Computed values

r2SCANh run on CdHg2Se3 [Cc, no. 9] finished: calculated Eg = 0.37 eV
DFT-HSE06 run on As16Be8Ge7Pt [I-4, no. 82] finished: calculated Eg = 0.00 eV
DFT-HSE06 run on Ba2Cd2Cu2S5 [C2/m, no. 12] finished: calculated Eg = 2.27 eV [observed: band gap 2.21 eV (UV-vis diffuse reflectance)]
DD-RSH-CAM with spin-orbit coupling run on ordered SrSe0.5S0.5 [R-3m, no. 166] finished: calculated Eg = 3.82 eV